Calculated properties

compound  symmetry  system  method  remark  result  measured
FeRu(BO3)2  R-3  -  PBEsol+U, of the electrons alone, at long wavelengths  -  optical index n 2.432; birefringence 0.090  -
SrLa2MnAl2O9  I4/mmm  -  HSE06  -  largest atom-resolved magnetic moment 2.51 μB; energy gain of the FM state over the most stable alternative spin configuration -54 meV per magnetic atom  -
HoOF  R-3m  -  HSE06  4f levels left out  calculated E_g (direct) 6.79 eV  -
orthorhombic MnP  -  -  r2SCAN  -  bulk modulus B 106 GPa  bulk modulus = 116 GPa (MnP-type orthorhombic, high-pressure diffraction)
CHF3  R3m  -  optB86b-vdW  -  formation energy -1.5 eV per atom  -
manganese iridium oxide MnIrO4  I4_1md  -  r²SCAN+U  the magnetic order is undecided  largest atom-resolved magnetic moment 2.88 μB; μ_0M_s 0.39 T; absolute spin polarisation at the Fermi level 47 %; energy gain of the FM state over the most stable alternative spin configuration 1.6 meV per magnetic atom  -
copper hafnium molybdenum sulfide CuHfMoS4  Imma  -  r2SCAN  -  formation energy -1.1 eV per atom  -
CoGe  Pnma  -  r2SCAN  -  volume per atom 13 Å³ per atom  -
manganese iron nickel boride Mn2FeNiB4  Pmma  -  r2SCAN  -  ρ 6.72 g/cc; energy above the convex hull of competing phases 28 meV/atom; cohesive energy per atom 5.41 eV per atom; density of states at the Fermi energy 0.39 per eV per atom  -
Nb2FeCo  C2/m  -  r2SCAN  the magnetic order is undecided  magnetization M 0.5 μB per atom  -
Fe-Rh-Al compound FeRhAl2  P4/mmm  -  r2SCAN  -  largest atom-resolved magnetic moment 2.14 μB; μ_0M_s 0.00 T; absolute spin polarisation at the Fermi level 0.00 %; energy gain of the FM state over the most stable alternative spin configuration -25 meV per magnetic atom  -
vanadium zinc carbide VZnC  P2/m  -  r2SCAN  -  ρ 6.58 g/cc; energy above the convex hull of competing phases 72 meV/atom; cohesive energy per atom 4.92 eV per atom; density of states at the Fermi energy 0.41 per eV per atom  -
Zn2SiO4-III  -  -  HSE06  -  magnetization M 0.0 μB per atom  -
platinum vanadium oxide Pt2VO7  Cc  spin polarization neglected  r²SCAN+rVV10  -  formation energy -1.2 eV per atom  -
YCoTiI7  P-1  -  r²SCAN+U+rVV10  -  formation energy -1.0 eV per atom  -
lead vanadium oxide PbV4O9  P4/n  -  r²SCAN+U  -  volume per atom 13 Å³ per atom  -
copper cobalt oxide Cu3Co9O16  P-4m2  -  r²SCAN+U  -  rigidity modulus 86 GPa; modulus of elasticity in tension 229 GPa  -
LiMgGaAlPbBi  Pm  -  r2SCAN  -  volume per atom 24 Å³ per atom  -
Cu3InAlBi3  P1  -  r²SCAN+rVV10  -  formation energy -0.1 eV per atom  -
lanthanum ruthenium fluoride LaRuF7  P2_1  -  r²SCAN+rVV10  -  largest atom-resolved magnetic moment 1.15 μB; μ_0M_s 0.00 T; energy gain of the FM state over the most stable alternative spin configuration -2 meV per magnetic atom  -
Sc-Mn compound Sc4Mn  C2/m  -  r2SCAN  -  rigidity modulus 29 GPa; modulus of elasticity in tension 74 GPa  -
Fe7Ti4O18  P3  -  r²SCAN+U  -  formation energy -2.2 eV per atom  -
chromium iridium selenide Cr2IrSe5  P-1  -  r²SCAN+rVV10  -  ρ 7.17 g/cc; cohesive energy per atom 4.17 eV per atom; density of states at the Fermi energy 0.378 per eV per atom  -
CoWO3(SeO4)  P2_1  -  r²SCAN+U+rVV10  -  calculated E_g (direct) 1.92 eV  -